Task: estimate the HSE06 result for Ba2O3Pd in Immm.
Answer: electronic contribution to the dielectric constant 4.72, n 2.17, refractive index anisotropy (Δn) 0.208, normal-incidence reflectance below the band gap 0.137 and electronic dipole polarizability 13.9 Å³ per formula unit

Task: estimate the r²SCAN and r²SCAN+rVV10 result for WCl6 in P-3m1.
Answer: electronic contribution to the dielectric constant 4.55, lattice contribution to the static dielectric constant 2.39, n 2.13, refractive index anisotropy (Δn) 0.154, normal-incidence reflectance below the band gap 0.131 and electronic dipole polarizability 22.8 Å³ per formula unit

Q: What does HSE06 give for Ca4Cl6O in P63mc?
A: The electronic contribution to the dielectric constant is 3.02, the n is 1.74, the refractive index anisotropy (Δn) is 0.008, the normal-incidence reflectance below the band gap is 0.073 and the electronic dipole polarizability is 23.3 Å³ per formula unit.

Task: estimate the HSE06 result for GaInMgTe4 in I-4.
Answer: electronic contribution to the dielectric constant 7.49, n 2.74, refractive index anisotropy (Δn) 0.030, normal-incidence reflectance below the band gap 0.216 and electronic dipole polarizability 38.1 Å³ per formula unit

Q: What does HSE06 give for AlCuF6K in Pnma?
A: The electronic contribution to the dielectric constant is 2.05, the n is 1.43, the refractive index anisotropy (Δn) is 0.023, the normal-incidence reflectance below the band gap is 0.032 and the electronic dipole polarizability is 7.04 Å³ per formula unit.

Q: What does HSE06 give for AlInS3 in Cmc21?
A: The electronic contribution to the dielectric constant is 5.80, the n is 2.41, the refractive index anisotropy (Δn) is 0.386, the normal-incidence reflectance below the band gap is 0.171 and the electronic dipole polarizability is 15.4 Å³ per formula unit.

Q: What does HSE06 give for CaCoF6Fe in P42nm?
A: The electronic contribution to the dielectric constant is 2.23, the n is 1.49, the refractive index anisotropy (Δn) is 0.021, the normal-incidence reflectance below the band gap is 0.039 and the electronic dipole polarizability is 8.23 Å³ per formula unit.

Task: estimate the r²SCAN result for BeHg3S4 in I-42m.
Answer: electronic contribution to the dielectric constant 7.93, lattice contribution to the static dielectric constant 11.5, n 2.82, refractive index anisotropy (Δn) 0.053, normal-incidence reflectance below the band gap 0.227 and electronic dipole polarizability 29.9 Å³ per formula unit

Task: estimate the HSE06 result for SiO2 in Cc.
Answer: electronic contribution to the dielectric constant 2.11, n 1.45, refractive index anisotropy (Δn) 0.003, normal-incidence reflectance below the band gap 0.034 and electronic dipole polarizability 2.90 Å³ per formula unit
In experiments on it, the refractive index is 1.47 (tridymite, at 589 nm, average over directions) and the size of the birefringence is 0.004 (tridymite (monoclinic), at 589 nm). In experiments on SiO2 (amorphous), the electronic permittivity is 2.15 (high-frequency dielectric constant).

Task: estimate the HSE06 result for La4N2SeTe2 in C2/m.
Answer: electronic contribution to the dielectric constant 7.29, n 2.70, refractive index anisotropy (Δn) 0.105, normal-incidence reflectance below the band gap 0.211 and electronic dipole polarizability 39.7 Å³ per formula unit

Q: What does r²SCAN+U and HSE06 give for CoLa2O6Ti in P21/c?
A: The electronic contribution to the dielectric constant is 4.88, the lattice contribution to the static dielectric constant is 25.3, the n is 2.21, the refractive index anisotropy (Δn) is 0.022, the normal-incidence reflectance below the band gap is 0.142 and the electronic dipole polarizability is 16.7 Å³ per formula unit.

Task: estimate the HSE06 result for B2H8Sr in Pbcn.
Answer: electronic contribution to the dielectric constant 2.56, n 1.60, refractive index anisotropy (Δn) 0.041, normal-incidence reflectance below the band gap 0.053 and electronic dipole polarizability 9.11 Å³ per formula unit

Q: What does r²SCAN give for B3Na3O9Sc2 in R-3c (remark: has imaginary modes)?
A: The electronic contribution to the dielectric constant is 2.78, the n is 1.67, the refractive index anisotropy (Δn) is 0.039, the normal-incidence reflectance below the band gap is 0.063, the electronic dipole polarizability is 18.9 Å³ per formula unit and the highest polar longitudinal optical phonon frequency is 1422 cm⁻¹.

Q: What does HSE06 give for PdRb2Se2 in Immm?
A: The electronic contribution to the dielectric constant is 5.51, the n is 2.35, the refractive index anisotropy (Δn) is 0.966, the normal-incidence reflectance below the band gap is 0.162 and the electronic dipole polarizability is 20.7 Å³ per formula unit.

Q: What does r²SCAN give for Ag2CaP2Sr in P-3m1?
A: The electronic contribution to the dielectric constant is 11.5, the lattice contribution to the static dielectric constant is 14.7, the n is 3.39, the refractive index anisotropy (Δn) is 0.637, the normal-incidence reflectance below the band gap is 0.297 and the electronic dipole polarizability is 24.5 Å³ per formula unit.

Task: estimate the r²SCAN and r²SCAN+rVV10 result for α-SnS in Pnma.
Answer: electronic contribution to the dielectric constant 12.5, lattice contribution to the static dielectric constant 15.2, n 3.53, refractive index anisotropy (Δn) 0.279, normal-incidence reflectance below the band gap 0.312 and electronic dipole polarizability 9.29 Å³ per formula unit
In experiments on it, the electronic permittivity is 19 (single crystal, along b, 300 K, oscillator fit to polarised far-infrared reflectivity). In experiments on SnS (Pnma), the refractive index is 3.6 (single crystal, doped, infrared reflectivity).

Task: estimate the HSE06 result for SeSi in Cmc21.
Answer: electronic contribution to the dielectric constant 6.92, n 2.63, refractive index anisotropy (Δn) 0.450, normal-incidence reflectance below the band gap 0.202 and electronic dipole polarizability 7.73 Å³ per formula unit

Task: estimate the r²SCAN result for Al2Ge2O7 in C2/m (remark: has imaginary modes).
Answer: electronic contribution to the dielectric constant 3.18, n 1.78, refractive index anisotropy (Δn) 0.047, normal-incidence reflectance below the band gap 0.079, electronic dipole polarizability 11.8 Å³ per formula unit and highest polar longitudinal optical phonon frequency 1192 cm⁻¹

Q: What does HSE06 give for In2O5Si in Pnnm?
A: The electronic contribution to the dielectric constant is 3.01, the n is 1.74, the refractive index anisotropy (Δn) is 0.037, the normal-incidence reflectance below the band gap is 0.072 and the electronic dipole polarizability is 11.0 Å³ per formula unit.

Task: estimate the r²SCAN result for AsInOSr in P63mc.
Answer: electronic contribution to the dielectric constant 6.94, lattice contribution to the static dielectric constant 6.03, n 2.63, refractive index anisotropy (Δn) 0.570, normal-incidence reflectance below the band gap 0.202 and electronic dipole polarizability 14.7 Å³ per formula unit

Task: estimate the r²SCAN+U and HSE06 result for GeNiO3 in R-3.
Answer: electronic contribution to the dielectric constant 4.06, lattice contribution to the static dielectric constant 6.40, n 2.02, refractive index anisotropy (Δn) 0.003, normal-incidence reflectance below the band gap 0.113 and electronic dipole polarizability 5.81 Å³ per formula unit

Q: What does r²SCAN give for Cu2In2TeS3 in C2?
A: The electronic contribution to the dielectric constant is 10.1, the lattice contribution to the static dielectric constant is 3.06, the n is 3.18, the refractive index anisotropy (Δn) is 0.040, the normal-incidence reflectance below the band gap is 0.272 and the electronic dipole polarizability is 33.4 Å³ per formula unit.

Task: estimate the r²SCAN result for F10RbSm3 in Fm-3m.
Answer: electronic contribution to the dielectric constant 2.39, lattice contribution to the static dielectric constant 6.11, n 1.55, refractive index anisotropy (Δn) 0.000, normal-incidence reflectance below the band gap 0.046 and electronic dipole polarizability 15.8 Å³ per formula unit

Q: What does HSE06 give for La2GaAlO6 in C2/m?
A: The electronic contribution to the dielectric constant is 4.25, the n is 2.06, the refractive index anisotropy (Δn) is 0.033, the normal-incidence reflectance below the band gap is 0.120 and the electronic dipole polarizability is 14.1 Å³ per formula unit.